crystal; symmetry; system; experimental value; functional; remark; result
manganese aluminum boride MAB phase; -; +2.4% biaxial strain in the (001) plane, other dimensions held; unstrained Mn2AlB2 (Cmmm): ordered moment = 0.71 μB (for Mn, 1.6 K, neutron powder diffraction); r²SCAN+rVV10; -; "electronic DOS in a window of about ±0.2 eV centered on the Fermi energy 0.754 states/eV per atom; spin polarization around the Fermi energy -42.34 %; largest atomic spin magnetic moment 2.221 μB"
Ga2BPAs2; Imm2; +2% biaxial strain in the (001) plane; -; evGW0@r²SCAN; -; theoretical band-gap energy 1.03 eV
Ca2SiS4; P21/m; -; -; M06; -; theoretical minimum vertical band gap 4.777 eV
GeSi4C2; R3m; +1.5% biaxial strain in the (0001) plane; -; HSE; -; mean atomic volume 14.6 A^3/atom
Lu4FeCd3; P4/mmm; -; -; GGA-PBEsol; -; lowest zone-centre optic mode frequency (negative when imaginary) 42.24 cm^-1
PbMn2Cl6; P-31m; +1% uniaxial strain along [0001]; -; GGA-PBEsol; -; mean transverse normal strain -0.309 %
VMn2Si; P4/mmm; -; -; GGA-PBEsol; -; mean atomic volume 11.0 A^3/atom
NbAl6; C2/m; +1.6% uniaxial strain along [001], other dimensions held; -; r²SCAN; -; theoretical band-gap energy 0.00 eV
CoAgCu3; R3m; -; -; vdW-DF-C09; -; total magnetic moment per atom 0.31 μ_B/atom
BaCa3Ni6Cu2; R3m; -; -; MACE-MPA-0 (machine-learned potential); -; mean atomic volume 16.8 A^3/atom
URuGa; P-62m; +2.25% uniaxial strain along [0001], other dimensions held; -; r²SCAN; -; "electronic DOS in a window of about ±0.2 eV centered on the Fermi energy 1.077 states/eV per atom; spin polarization around the Fermi energy 31.71 %; largest atomic spin magnetic moment 2.023 μB"
Mg2Zn3SSe4; R3m; -3% biaxial strain in the (10-10) plane; -; r²SCAN; -; "directional harmonic mean hole mass ⟨1/mh*⟩⁻¹ 0.440 m_e; strain energy 14.46 meV/atom; average in-plane stress (tensile positive) -3.270 GPa"
MnRuZnGa; F-43m; spins tetrahedral; -; GGA-PBEsol; -; "electronic DOS in a window of about ±0.4 eV centered on the Fermi energy 0.760 states/eV per atom; largest atomic spin magnetic moment 2.806 μB; energy relative to the ferromagnetically initialized state 204.8 meV per Mn atom"
Sr2In6Si; P-3m1; -; -; r²SCAN+SOC; -; mean atomic volume 27.1 A^3/atom
NiAs-type PtSn; -; -; -; r²SCAN; -; Debye temperature from elastic constants 238.9 K
PbMg2Zn2SeTe4; Cm; -; -; GGA-PBEsol; -; directional harmonic mean hole mass ⟨1/mh*⟩⁻¹ 0.586 m_e
Co2CuAl; P4/mmm; -; -; GGA-PBEsol; -; mean atomic volume 11.0 A^3/atom
Zr4TaC4; I4/m; -; -; AM05; -; electronic DOS in a window of about ±0.2 eV centered on the Fermi energy 0.475 states/eV per atom
K2Cu; P6/mmm; -; -; MACE-MPA-0 (machine-learned potential); without LO-TO splitting; maximum zone-center phonon frequency (no LO-TO splitting) 126 cm^-1
ordered In0.6Ga0.4As; I-4m2; -; -; r²SCAN; -; formation energy from the elements -0.40 eV/atom
CrFe2S4; P-1; -; -; SevenNet-0 (machine-learned potential); -; mean atomic volume 14.7 A^3/atom
Sc4IrCoPt2; R-3m; on the lattice of Sc4IrCoNi2; -; vdW-DF2; -; total magnetic moment per atom 0.06 μ_B/atom
Rh3Ni; R-3m; -; -; PBEsol+DMFT; -; "largest lasting magnetic moment of any d shell in the paramagnetic regime 0.268 μB; largest unscreened (instantaneous) d-shell local moment 1.312 μB; effective mass enhancement 1.502"
CrRu3; Pm-3m; +0.8% uniaxial strain along [001]; -; DFT-LDA; -; "electronic DOS in a window of about ±0.2 eV centered on the Fermi energy 1.081 states/eV per atom; average electron speed at the Fermi level 4.363 10⁵ m/s"